DFT-PBE gives AlMg2NbO6 [R3] (R3-type order, 23% pairs of dissimilar atoms) an energy relative to the R3 ordering with 46% unlike pairs of 20.86 meV per atom.
PET-OMat-S (machine-learned potential) gives PtSe2Te2V [P2/m] (remark: doubtful: it includes the strain energy of another functional's geometry) a formation enthalpy of -0.4 eV/atom.
r2SCAN+rVV10 predicts that Bi2Te3 [R-3m] (-0.75% equibiaxial strain in (0001)) has a theoretical bandgap energy of 0.5 eV. In experiments on unstrained Bi2Te3 (rhombohedral tetradymite, R-3m), the band gap is 0.15 eV (spectroscopy).
DFT-PBEsol predicts that O4OsSrZn [I4mm] (6 GPa) has a cell volume per atom of 12 A^3/atom.